First-principles data

Crystal; Symmetry; Theory; Remark; Calculated energy band gap [eV]; experiment
CsLuSe2; P63/mmc; HSE06; -; 2.66; -
Pb2Pt2Ac; P2_1/m; r²SCAN; -; 0.00; -
AuPt7O16; C2/m; HSE06; -; 0.80; -
PrRh6Ge4; P-6m2; r²SCAN; 4f levels left out; 0.00; -
AuCu3-type Sn3U; -; r²SCAN; -; 0.00; band gap = 0 eV (a metal, no gap)
CuY2CsS4; Cmcm; r²SCAN; -; 1.27; -
CdB2O4 (cadmium metaborate); P6_3; r²SCAN; -; 4.18; -
KCu3S2; C2/m; HSE06; -; 1.53; band gap = 1.46 eV (powder, UV-vis absorption)
TaO5As; P4/n; DD-r2SCANH with spin-orbit coupling; -; 6.46; -
K2GeF6; P63mc; r²SCAN; -; 7.33; -
NaSi3BO8; P-1; PBEsol; -; 5.14; -
CdTeO4 (cadmium tellurate); P2/c; HSE06; -; 2.34; -
PtMg2K; Cmcm; r2SCAN+rVV10; -; 0.00; -
Zn2NI; Pnma; HSE06; -; 3.00; -
VON; P4/nmm; r2SCAN+D4; -; 0.00; -
ReO3F (perrhenyl fluoride); Cmc2_1; r2SCAN+rVV10; -; 3.05; -